| Compound | Symmetry | Case | experiment | Theory | Remark | Computed band gap [eV] |
|---|---|---|---|---|---|---|
| AlGa3P2Sb2 | Cmm2 | +4.5% strain along [001], no Poisson relaxation | - | B3LYP | - | 0.83 |
| Li3BiSe3S | Cm | - | - | GW (G0W0@HSE06) | - | 2.23 |
| Mg2CdZnSe2S2 | Amm2 | - | - | r2SCAN+D3(BJ)-ATM | - | 2.38 |
| defect chalcopyrite CdGa2S4 | I-4 | - | band gap 3.44 eV | BEEF-vdW | - | 2.17 |
| AlGa2N4Sc | Amm2 | uniaxially strained by +0.75% along [100] | - | r²SCAN | - | 2.76 |
| CuSiZn4 | P4/mmm | - | - | HISS | - | 0.00 |
| Hf2VSi2Ge | Cmmm | - | - | r2SCAN+rVV10 | - | 0.00 |
| ordered Sc0.5Al0.5N | Cmmm | - | - | PBEsol | - | 0.75 |
| AgCuSc2Se4 | I-42m | +0.75% uniaxial strain along [001] | - | HSE06 | - | 2.33 |
| SnPbF2Br2 | Pm | - | - | DD-RSH-CAM | - | 3.72 |
| BaMg2N2 | P-3m1 | under 6 GPa | - | r2SCAN0 | - | 2.81 |
| Mo3S2Se3Te | P1 | in the unit cell of Hf3Se3S2Te | - | LDA | - | 0.31 |
| 2H-Se2W | P63/mmc | uniaxially strained by -0.5% along [11-20] | unstrained Se2W (layer-type, P63/mmc): band gap 1.2 eV | HSE06+D3(BJ) | - | 1.49 |
| Cl6SnZr | R-3 | - | - | HSE06 | - | 3.24 |
| Au3RhV4 | I4/mmm | in the unit cell of Ta4RhAu3 | - | optPBE-vdW | - | 0.00 |
| Ag4TeSe | P4mm | - | - | PBEsol | doubtful: the gap is so narrow that the bands may be crossed or inverted | 0.13 |
| Ag3RbTe2 | P-3m1 | - | - | DD-RSH-CAM | - | 3.11 |
| B6HfTa2 | P6/mmm | - | - | HSE06 | - | 0.00 |
| InNiO2 | C2/m | - | - | HSE06 | - | 0.00 |
| IrLiIn2 | Fm-3m | - | - | HSE06 | - | 0.00 |
| AuCuMg2 | Fm-3m | - | - | HSEsol+SOC | - | 0.00 |
| Ba2PdH4 | I4/mmm | - | - | TASK | - | 2.32 |
| Ba3Ga2O6 | I4/mmm | - | - | GW (G0W0@r2SCAN) | - | 2.35 |
| AlGa2P3 | P3m1 | - | - | HSE06 | - | 2.27 |